C5H9CuNO5 (P-1): calculated and measured properties

### Volume
| source | value | notes |
|---|---|---|
| r²SCAN+rVV10 | 9.08 Å³/atom | calculated |
| expt. | 9.99 Å³/atom | diffraction |
| expt. | 9.83 Å³/atom | 193 K, diffraction |